At the PET-MAD-S 1.6 (machine-learned potential) level, Cs2Pt3Te4 (Fmmm, no. 69) shows a formation energy of -0.73 eV per atom.
According to WC, SbInS3 (R3c, no. 161) has a formation energy of -0.44 eV per atom.
At the r²SCAN level, Ag2CdTiS2Te2 (Fmm2) shows a formation energy of -0.59 eV per atom.
At the PET-MAD-S 1.6 (machine-learned potential) level, ScPS2 (Cm, no. 8) shows a formation energy of -1.34 eV per atom.
According to r2SCAN+D3(BJ)-ATM, Nb4RuAlN2 (P-6m2) has a formation energy of -0.73 eV per atom.
According to r2SCAN+SOC, SrCuSF (P4/nmm) has a formation energy of -2.32 eV per atom.
According to MS-B86bl, HfTaB2 (Amm2, no. 38) has a formation energy of -0.77 eV per atom.
According to PET-MAD-S 1.6 (machine-learned potential), Cd2CuInS4 (I-42m, no. 121) has a formation energy of -0.74 eV per atom.
At the HSE level, D0c Pt3Al shows a formation energy of -0.85 eV per atom. Experiment gives Pt3Al (P4/mbm) a formation enthalpy of -280 kJ/mol, or -0.7255 eV/atom (quoted from the de Boer 1988 and Pretorius 1991 compilations).
According to rVV10, CuBrCl (P21/m, no. 11) has a formation energy of -0.62 eV per atom.
According to DFT-LDA, CaLuS2 (P4/mmm, no. 123) has a formation energy of -2.20 eV per atom.
According to DFT-LDA, ScTiAuGa (P4mm, no. 99) has a formation energy of -0.59 eV per atom.